orthorhombic TiNiPt$_2$AlGa (Pmm2), 2 + 2 superlattice / PBEsol / energy of formation -0.68 eV per atom
trigonal YBiO$_3$ (P3m1), 1 + 1 superlattice / LDA (remark: doubtful: it includes the strain energy of another functional's geometry) / energy of formation -2.63 eV per atom
hexagonal Rh$_3$Ir (P6$_3$/mmc) / WC (remark: doubtful: it includes the strain energy of another functional's geometry) / energy of formation 0.04 eV per atom
BaSrGaNbO6 (F-43m), 1 + 1 superlattice / optB88-vdW (remark: doubtful: it includes the strain energy of another functional's geometry) / energy of formation -3.14 eV per atom
monoclinic MgZn$_3$Hg$_2$S$_2$Se$_4$ (Cm) / HSE06 / energy of formation -0.77 eV per atom
rhombohedral Zr$_3$Ta$_3$Al$_2$ (R32) / vdW-DF-cx (remark: doubtful: it includes the strain energy of another functional's geometry) / energy of formation -0.10 eV per atom
Ni2Cu (P-3m1) / PBEsol / energy of formation 0.02 eV per atom
monoclinic Nb$_3$V$_3$Ru$_2$ (C2/m), 2 + 2 superlattice / PET-OMAD-S (machine-learned potential) / energy of formation -0.18 eV per atom
orthorhombic HfScRu (Pmmm), 1 + 1 superlattice / vdW-DF-cx (remark: doubtful: it includes the strain energy of another functional's geometry) / energy of formation -0.45 eV per atom
tetragonal SrPt$_3$C (P4mm) / r²SCAN / energy of formation -0.28 eV per atom
β-Mg$_2$Si / r²SCAN / energy of formation -0.21 eV per atom [experimental value: formation enthalpy = -67 kJ/mol]
Hf2Ti2PdCu (Cmmm), 1 + 1 superlattice / r²SCAN / energy of formation -0.29 eV per atom
monoclinic TiSnSe$_2$S$_2$ (Cm), 1 + 1 superlattice / rev-vdW-DF2 / energy of formation -0.80 eV per atom
cubic WCo$_4$Pt (F-43m) / r²SCAN+rVV10 (remark: doubtful: it includes the strain energy of another functional's geometry) / energy of formation 0.00 eV per atom
monoclinic Nb$_2$V$_2$CrMoAl$_2$ (Pm), 1 + 1 superlattice / r²SCAN (remark: doubtful) / energy of formation -0.13 eV per atom
monoclinic Pb$_2$CdSnSe$_2$S$_2$ (Pm), 1 + 1 superlattice / SOGGA / energy of formation -0.48 eV per atom
tetragonal BaSrHgSn (P4/mmm), 1 + 1 superlattice / r²SCAN / energy of formation -0.68 eV per atom
trigonal SrCaMgH$_6$ (P3m1), 1 + 1 superlattice / PBEsol / energy of formation -0.47 eV per atom
Sr4SeSTe2 (Pmm2) / PBEsol / energy of formation -1.91 eV per atom
orthorhombic Ta$_2$Nb$_2$Mn$_3$Fe (Pmm2), 2 + 2 superlattice / PBEsol / energy of formation -0.19 eV per atom
monoclinic Ba$_3$PtPd$_4$Au$_4$ (C2/m), 1 + 1 superlattice / HSE06 / energy of formation -0.68 eV per atom
monoclinic SrNiCuAu (Pm), 1 + 1 superlattice / PBEsol / energy of formation -0.19 eV per atom
orthorhombic ordered Fe$_3$Al$_{0.5}$Ga$_{0.5}$ (Pmmn), 2 + 2 superlattice / HSE06 (remark: doubtful: it includes the strain energy of another functional's geometry) / energy of formation -0.01 eV per atom
tetragonal ordered CoAlSi$_{0.5}$Ge$_{0.5}$ (P4/nmm), 2 + 2 superlattice / PET-OMat-S (machine-learned potential) / energy of formation -0.40 eV per atom
tetragonal TaPd (P4/nmm) / HSE06 / energy of formation -0.50 eV per atom
L12 Pd$_3$Pb / vdW-DF3-opt2 (remark: doubtful: it includes the strain energy of another functional's geometry) / energy of formation -0.29 eV per atom [experimental value: formation enthalpy = -118 kJ/mol (give or take 0.032, by direct synthesis calorimetry)]
cubic ScAgCuIn (F-43m) / HSE06 / energy of formation -0.35 eV per atom
orthorhombic V$_2$SnSb (Pmma), 2 + 2 superlattice / PBEsol / energy of formation -0.15 eV per atom
cubic TiTcPdAl (F-43m) / PET-OMat-S (machine-learned potential) / energy of formation -0.65 eV per atom
LaFePdSb2 (P4/nmm) / MACE-MPA-0 (machine-learned potential) / energy of formation -0.65 eV per atom
orthorhombic BaSrCuO$_3$ (Pmmn), 2 + 2 superlattice / HSE06 / energy of formation -2.00 eV per atom
monoclinic Cs$_2$NiRhS$_4$ (P2/m), 1 + 1 superlattice / SOGGA (remark: doubtful: it includes the strain energy of another functional's geometry) / energy of formation -0.61 eV per atom